Computed values

With PBEsol, we obtain for benitoite-type BaSi4O9 a mean electronic dielectric constant ε_∞ of 2.937, a mean long-wavelength refractive index of 1.714 and an optical birefringence (extraordinary minus ordinary) of -0.026. With r2SCAN+D4, we obtain for Mg3Zn3SSe2Te3 in Pm a mean electronic dielectric constant ε_∞ of 5.742 and a mean long-wavelength refractive index of 2.396. Calculations on corundum-type gallia with r2SCAN+D4 yield a mean electronic dielectric constant ε_∞ of 4.006, a mean long-wavelength refractive index of 2.002 and an optical birefringence (extraordinary minus ordinary) of -0.030. Experiment gives Ga2O3 (R-3c) an electronic permittivity of 3.69 (α, corundum). Experiment gives Ga2O3 (R-3c) a refractive index of 2.01 (film, 269 nm, at 633 nm, spectroscopic ellipsometry). Calculations on Al5C3N in P6_3mc ((10-10) biaxial strain, ε_∥ = +3%, ε_⊥ = 0) with r2SCAN+D3(BJ)-ATM yield a mean electronic dielectric constant ε_∞ of 6.697 and a mean long-wavelength refractive index of 2.588.